At the HSE06 level, F substituting for O (site 2 of 4) in ZrVO4 (C2/m) (6.25% F) shows a unit cell dimension a of 12.74 Å, a b lattice parameter of 3.862 Å, a lattice parameter c of 6.715 Å, an average distance from the impurity site to its closest neighbour of 2.008 Å and a change in cell volume per atom of 0.857 %.

At the r2SCAN level, rhombohedral Au4InP10 (No. 160) shows a unit cell dimension a of 7.376 Å and a lattice parameter c of 18.51 Å.

Experiment gives BaSr2Mn2Si4O14 (C2) a = 14.59, b = 7.769, c = 5.141 Å (diffraction structure determination, on the paper's own axes). At the r2SCAN level, monoclinic BaSr2Mn2Si4O14 (No. 5) shows a unit cell dimension a of 14.66 Å, a b lattice parameter of 7.789 Å, a lattice parameter c of 5.165 Å, a density of 4.280 g cm⁻³, a nearest-neighbor distance averaged over all atoms of 1.781 Å and a β (conventional cell) of 93.43 deg.

At the r2SCAN level, GaAl5P3Sb3 (Pmm2) shows a unit cell dimension a of 4.111 Å, a b lattice parameter of 12.42 Å and a lattice parameter c of 5.766 Å.

At the r2SCAN level, a Pb-on-Co substitution in cubic VCo3 (No. 221) (1 in 24) shows a unit cell dimension a of 3.520 Å, a mean distance between the dopant and its 12 nearest neighbours of 2.615 Å and a change in cell volume per atom of 3.868 %.

At the r2SCAN level, an Al-on-Ga substitution (site 1 of 3) in orthorhombic Sr2Ir3AuGa4 (No. 21) (1 in 12) shows a unit cell dimension a of 6.045 Å, a b lattice parameter of 6.088 Å, a lattice parameter c of 10.53 Å, a mean distance between the dopant and its 4 nearest neighbours of 2.518 Å and a change in cell volume per atom of -0.223 %.

According to r²SCAN+rVV10, a Mn-on-Ni substitution in monoclinic FeNiSe4 (No. 12) (1 in 6) has a unit cell dimension a of 12.17 Å, a b lattice parameter of 3.531 Å, a lattice parameter c of 6.147 Å, a mean distance between the dopant and its 6 nearest neighbours of 2.465 Å and a change in cell volume per atom of 1.918 %.

At the r2SCAN level, orthorhombic Co2Zn2SnSi (No. 38) shows a unit cell dimension a of 4.283 Å, a b lattice parameter of 5.341 Å, a lattice parameter c of 7.934 Å, a density of 7.237 g cm⁻³, a nearest-neighbor distance averaged over all atoms of 2.396 Å and an average distance from Si to its 10 nearest neighbors of 2.621 Å.

At the r2SCAN level, a Si-on-Al substitution in monoclinic ScInAlN3 (No. 10) (1 in 4) shows a unit cell dimension a of 5.519 Å, a b lattice parameter of 3.197 Å, a lattice parameter c of 7.759 Å, a mean distance between the dopant and its 6 nearest neighbours of 2.122 Å and a change in cell volume per atom of 5.143 %.

At the r2SCAN level, an Ag-on-Pt substitution in monoclinic Ir3Pt (No. 12) (1 in 9) shows a unit cell dimension a of 4.744 Å, a b lattice parameter of 2.739 Å, a lattice parameter c of 9.069 Å, a mean distance between the dopant and its 12 nearest neighbours of 2.769 Å and a change in cell volume per atom of 0.220 %.

According to r2SCAN, a Nb-on-Ga substitution in Heusler Co2MnGa (No. 225) (1 in 8) has a unit cell dimension a of 5.719 Å, a mean distance between the dopant and its 8 nearest neighbours of 2.477 Å and a change in cell volume per atom of 2.191 %.

At the r2SCAN level, a Cd-on-Cu substitution in chalcopyrite CuBSe2 (1 in 10) shows a unit cell dimension a of 5.337 Å, a lattice parameter c of 9.691 Å, a mean distance between the dopant and its 4 nearest neighbours of 2.582 Å and a change in cell volume per atom of 2.094 %.